Computed values

With r2SCAN, we obtain for HfAl2Mn3 (P4/mmm) (remark: without LO-TO splitting) a highest-frequency Γ mode without LO–TO splitting of 292 1/cm.

With HSE06, we obtain for LiRhPdZn (F-43m) a single-crystal elastic constant C44 of 71.34 GPa, a VRH Poisson's ratio of 0.324, an isotropic aggregate V_P of 4.723 km s⁻¹, a speed of sound (shear waves, polycrystal) of 2.409 km s⁻¹ and a θ_D^el of 339.9 K.

Calculations on Na₂LiNb₃O₆ (Cm) with r2SCAN yield a Li–neighbour distance averaged over the 6 closest atoms of 2.267 Å and a Na–neighbour distance averaged over the 6 closest atoms of 2.296 Å.

Calculations on PtAg5 (Cmmm) with HSE06 yield a DOS near E_F (about ±0.2 eV) of 0.225 states/eV per atom.

Calculations on K₃ClBr₂ (P-3m1) (at 2 GPa) with DD-RSH-CAM yield a calculated E_gap of 8.16 eV.

Calculations on MgGa₂S₂Te₂ (C2) with PET-OMAD-S+D3(BJ) (machine-learned potential) (remark: without LO-TO splitting) yield a highest-frequency Γ mode without LO–TO splitting of 346 1/cm.

Calculations on CaMg₂Au₃ (P4/mmm) with PBEsol yield a lowest Γ-point phonon frequency excluding acoustic modes (imaginary reported as negative) of 54.21 1/cm.

Calculations on As₃PS₆ (P2₁) with r2SCAN+D3(BJ)-ATM (remark: doubtful) yield a m_h* (harmonic average over directions) of 1.232 m₀.

Calculations on HfZrRh2P2 (R3m) with rMGGAC yield an electron band mass of 0.46 m₀.

Calculations on PbSiP₂ (I-42d) with HSE06 yield a ΔH_f of -0.03 eV per atom.

With OFR2, we obtain for SrZn2AlSi (I4mm) a DOS near E_F (about ±0.2 eV) of 0.235 states/eV per atom.

With rVV10, we obtain for Sn2HfTe6 (C2/m) a DOS near E_F (about ±0.2 eV) of 0.689 states/eV per atom, a G_H of 9.30 GPa, a Young's modulus E in the Hill approximation of 25.62 GPa and a VRH Poisson's ratio of 0.378.

With r2SCAN, we obtain for diyttrium triselenide (Y₂Se₃) (C2/m) (+3% biaxial strain in the (001) plane) (remark: without LO-TO splitting) a highest-frequency Γ mode without LO–TO splitting of 215 1/cm.

Calculations on Hf3TaC (Pm-3m) with HISS yield a DOS near E_F (about ±0.2 eV) of 0.924 states/eV per atom, a G_H of 87.47 GPa, a Young's modulus E in the Hill approximation of 223.5 GPa, a single-crystal elastic constant C11 of 277.5 GPa, a single-crystal elastic constant C12 of 112.2 GPa and a single-crystal elastic constant C44 of 90.83 GPa.

Calculations on Mg₂Hg₂Zn₃Te₇ (R3m) with PBEsol yield a ΔH_f of -0.43 eV per atom.

Calculations on Ni₃Pd (I4/mmm) with PBEsol yield an isotropic aggregate V_P of 5.773 km s⁻¹, a speed of sound (shear waves, polycrystal) of 2.979 km s⁻¹ and a θ_D^el of 439.6 K.

Calculations on CuAsSe (P-3m1) with r2SCAN yield an atomic volume of 21.5 Å^3/atom. In experiments on CuAsSe (Pbcn), the volume is 21.29 Å³/atom (diffraction).

Calculations on LaAgCuZn₃ (Amm2) with r2SCAN yield a lattice constant a of 4.337 Å, a b-axis lattice constant of 5.370 Å, a c lattice constant of 9.300 Å, a crystal density of 7.766 g/cm3, an average distance from each atom to its closest neighbor of 2.704 Å and a La–neighbour distance averaged over the 18 closest atoms of 3.334 Å.

Calculations on Sr₅Sb₂OTe (P4/mmm) (on the lattice of Ba5Sb2OTe) with HSE06 (remark: without LO-TO splitting) yield a highest-frequency Γ mode without LO–TO splitting of 232 1/cm.

Calculations on manganese hexafluorozirconate (MnZrF₆) (R-3) (on the lattice of MnVF6) with PBEsol yield a largest local spin magnetic moment μ_spin of 4.297 μ_B.

Calculations on HfTaNbC₂ (Imm2) with r2SCAN yield a ΔH_f of -0.80 eV per atom.

Calculations on Al₃Ge (Fm-3m) with r2SCAN yield a ΔH_f of 0.25 eV per atom.

Calculations on Ga₂PSb (P-4m2) with mBJ yield a calculated E_g (direct) of 0.931 eV.

With HSE12, we obtain for Sc4C2SSe (P-6m2) (remark: doubtful) a calculated E_gap of 0.35 eV.

Calculations on Sc₆In₄AlGa (I4/mmm) with revTPSS yield a DOS near E_F (about ±0.4 eV) of 0.833 states/eV per atom.

With r2SCAN+rVV10, we obtain for Mg2Cd3SeTe4 (R3m) a m_h* (harmonic average over directions) of 0.331 m₀.

With PBEsol, we obtain for dimolybdenum nitride (Mo₂N) (P-31m) a ΔH_f of -0.42 eV per atom. In the lab, Mo2N (phase not stated) shows a formation enthalpy of -19.5 kcal/mol (298 K).

With r2SCAN-L, we obtain for Cd₅Se₄Te (R3m) a calculated E_g (direct) of 0.332 eV. Experimentally, CdSe0.8Te0.2 (alloy, P63mc) has a band gap of 1.56 eV (film, optical absorption).

Calculations on zirconium monosulfide (ZrS) (P-62m) with r2SCAN yield an atomic volume of 19.8 Å^3/atom. In the lab, ZrS (P4/nmm) shows a volume of 19.88 Å³/atom (diffraction).

Calculations on CaInO₂I (C2/m) with PBEsol+D3(BJ) (remark: doubtful: it includes the strain energy of another functional's geometry) yield a ΔH_f of -2.10 eV per atom.

Calculations on NiSe (Fm-3m) with r2SCAN yield a ΔH_f of -0.20 eV per atom. When NiSe (phase not stated) is measured, the formation enthalpy is -74.9 kJ/mol (298 K).

Calculations on K2Mg2Si2O7 (P-31m) (at 3 GPa) with SevenNet-0+D3(BJ) (machine-learned potential) (remark: without LO-TO splitting) yield a highest-frequency Γ mode without LO–TO splitting of 921 1/cm.